DFT results

crystal  symmetry  theory  volume [Å³/atom]  lab value
Nb4O3  Pm-3m  GGA-PBE  12.2  -
CsCuCoF6  P21, no. 4  r²SCAN+rVV10  14.7  -
PdGe2  Pa-3, no. 205  GGA-PBE  19.1  -
CdBi2  I4122, no. 98  r²SCAN  35.0  -
Os3As2P4  Pnnm, no. 58  r²SCAN  15.5  -
PtIn4  I41/amd, no. 141  r²SCAN  24.4  -
LaMgIr2Si  P4/nmm, no. 129  GGA-PBE  19.4  -
KSbTe2  R-3m, no. 166  r²SCAN  35.9  -
Na3CuSeCl2  P4/nmm, no. 129  r²SCAN+rVV10  20.4  -
CaSc2ZrO6  R3, no. 146  r²SCAN  12.5  -
GeH3Br  P21/c, no. 14  r²SCAN+D4  17.5  -
IrZnAl  Fdd2, no. 43  r²SCAN  13.7  -
Ni5PtZn2  I4/mmm  r²SCAN  11.8  -
VWO4  I41md, no. 109  r²SCAN+U  10.9  -
Li2(ClO2)(ClO4)  Pmn21, no. 31  r²SCAN  12.7  -
U3Pt3Ga8  Imm2  r²SCAN  18.5  -
CsTaCl6  C2/c, no. 15  r²SCAN+rVV10  28.1  -
Cs2TlF5  C2/m, no. 12  r²SCAN  20.9  -
Tl2Au2ThTe4  I-42d, no. 122  r²SCAN+rVV10  29.3  -
Li2SrAs2  I4/mmm, no. 139  GGA-PBE  20.7  -
Cs2AgInCl6 double perovskite  Fm-3m, no. 225  GGA-PBE  30.3  volume = 28.68 Å³/atom (213 K, diffraction)
Be2PH  R-3m, no. 166  r²SCAN  12.1  -
CsCl-type CsAu  -  GGA-PBE  41.8  volume = 38.60 Å³/atom (293 K, diffraction)
Cs4PtAu2  I-42d  r²SCAN  42.0  -
La2NiVO6  P21/c, no. 14  r²SCAN+U  12.0  -
La2Sm3CuBi3  P63/mcm, no. 193  r²SCAN  29.4  -
CrCoAs  P-62m, no. 189  GGA-PBE  13.0  -
GdPdAs  R3m, no. 160  r²SCAN  20.9  -
Sr2CaSnSe4  P4/mmm, no. 123  r²SCAN  28.9  -
Ni3ZnB2  C2/m, no. 12  GGA-PBE  9.5  volume = 9.49 Å³/atom (293 K, diffraction)
Na2LiGaAs2  Cmce, no. 64  r²SCAN  20.5  volume = 20.82 Å³/atom (diffraction)
SrIBr  Pnma, no. 62  vdW-DF3-opt2  37.3  -